DFT results

| Compound | Symmetry | Case | Theory | Remark | Result | expt. |
|---|---|---|---|---|---|---|
| monoclinic ordered SrCaMg0.5Cd0.5P2 | Cm | +2% [100] uniaxial strain, lateral dimensions fixed | HSE06 hybrid DFT | - | calculated E_gap 1.88 eV | - |
| rhombohedral Nb2RuCo3 | R-3m | +3% biaxial strain parallel to (0001) | WC | - | calculated E_gap 0.00 eV | - |
| cubic TaRuCu4 | F-43m | - | DFT-LDA | doubtful: it includes the strain energy of another functional's geometry | E_form -0.02 eV/atom | - |
| orthorhombic MnFe4Pt3 | Pmm2 | - | DFT (PBEsol) | not the ground state; doubtful | E_form -0.10 eV/atom | - |
| δ-AuSn | P63/mmc | - | HISS+SOC | - | volume 22.5 Å³ per atom | volume 22.35 Å³/atom (diffraction) |
| tetragonal UAuAs2 | P4/nmm | - | PET-OMat-S (machine-learned potential) | - | E_form -0.45 eV/atom | - |
| B1 yttrium monoselenide | - | uniaxially strained by -1.6% along [001] | HSE06 hybrid DFT | - | calculated E_gap 0.00 eV | unstrained YSe (Fm-3m): band gap 0 eV (a metal, no gap) |
| CoGeO3 | R32 | - | AM05 | - | N(E) within ~0.2 eV of EF 0.703 states/eV per atom; spin polarization near the Fermi level -99.87 %; maximum site-projected spin moment 2.555 μ_B | CoGeO3 (C2/c): ordered moment 4.39 μB (single crystal, for Co, 3 K, single-crystal neutron diffraction) |
| β-molybdenum monoboride | - | +1% biaxial strain parallel to (100) | DFT-LDA | - | N(E) within ~0.2 eV of EF 0.469 states/eV per atom; average Fermi velocity 5.613 10⁵ m/s | - |
| tetragonal AgAuZnSiSe4 | I-4 | - | HSE06 hybrid DFT | - | calculated E_gap 1.04 eV | - |
| C2H6N4Se2 | P21/c | - | rVV10 | - | CBM effective mass 3.31 m0 | - |
| trigonal Hf3TaBi2As2 | P3m1 | - | PET-OMAD-S (machine-learned potential) | - | compression modulus 114 GPa | - |
| trigonal TiSnPtSe6 | P3m1 | - | r2SCAN+D3(BJ) | - | volume 23.2 Å³ per atom | - |
| η-AuSn4 | Ccce | - | SevenNet-l3i5 (machine-learned potential) | - | volume 26.3 Å³ per atom | AuSn4 (Aea2): volume 24.84 Å³/atom (diffraction) |
| PbHgSeTe | P3m1 | on the lattice of CdHgSeTe | r2SCAN meta-GGA | - | mean nearest-neighbor separation 2.785 Å; average Pb-site bond length (4 nearest neighbors) 2.978 Å | - |
| tetragonal CsKVF2Br4 | I-4m2 | - | HSE06 hybrid DFT | - | orientationally averaged effective hole mass (harmonic average) 1.318 m0; maximum site-projected spin moment 1.005 μ_B | - |